Computed values

Crystal  Space group  Theory  Remark  Energy of formation [eV/atom]  lab value
FeMnO3  R-3  LDA  doubtful: it includes the strain energy of another functional's geometry  -1.72  -
rhombohedral Ti₂MnB₆  R3̄m, #166  SCAN  doubtful: it includes the strain energy of another functional's geometry  -0.75  -
tetragonal IrGe  P4/nmm, #129  HSE06  -  -0.16  IrGe (Pnma): formation enthalpy = -66.2 kJ/mol (by direct synthesis calorimetry)
trigonal YScCu₂Ga₂  P3̄m1, #164  PET-OMAD-S (machine-learned potential)  -  -0.55  -
orthorhombic Ga₃AlSb₂P₂  Cmm2, #35  r²SCAN  -  -0.33  -
triclinic SiGe₅O₁₂  P1, #1  r²SCAN+D3(BJ)-ATM  doubtful: it includes the strain energy of another functional's geometry  -1.98  -
hexagonal V₄ZnC₂Sb  P6̄m2, #187  HSE06  doubtful: it includes the strain energy of another functional's geometry  -0.37  -
orthorhombic ordered Ba₀.₅Sr₀.₅Zn₂  Imm2, #44  rev-vdW-DF2  doubtful: it includes the strain energy of another functional's geometry  -0.25  -
orthorhombic Li₃Nb₂VCo₃Al₃  Imm2, #44  HSE06  -  -0.19  -
CuSe2O5  C2/c  HSE06+D3(BJ)  not the ground state  -0.72  -
orthorhombic Rb₂Ag₂TiSe₄  C222, #21  LDA  -  -0.93  -
orthorhombic CrAl₂Ga₂  Fmmm, #69  LDA  -  -0.11  -
LaMnCo2  R-3m  optB86b-vdW  doubtful: it includes the strain energy of another functional's geometry  0.10  -
monoclinic ordered SiTe₀.₅S₁.₅  C2, #5  LDA  -  -0.53  -
trigonal ordered HgS₀.₂₅Te₀.₇₅  P3m1, #156  LDA  -  -0.14  -
TaPt2Ni  I4/mmm  rev-vdW-DF2  -  -0.67  -
CoAlSi  P21/m  MACE-MPA-0 (machine-learned potential)  -  -0.47  -
Ti2NiPt  P4mm  RPA@r²SCAN  -  -0.53  -
rhombohedral Ga₅B₃Sb₈  R3m, #160  PET-MAD-S 1.6 (machine-learned potential)  -  0.12  -
BeAg2SnO4  I-4  HSE06  doubtful: it includes the strain energy of another functional's geometry  -1.21  -
hexagonal NbRuZn  P6₃/mmc, #194  MACE-MPA-0 (machine-learned potential)  -  0.09  -
orthorhombic GeSSe  I2₁2₁2₁, #24  r²SCAN  -  -0.36  -
TaZnAl2  I-4m2  optB86b-vdW  -  -0.18  -
tetragonal Ti₂RuB₂  P4/mbm, #127  SevenNet-0 (machine-learned potential)  -  -0.84  -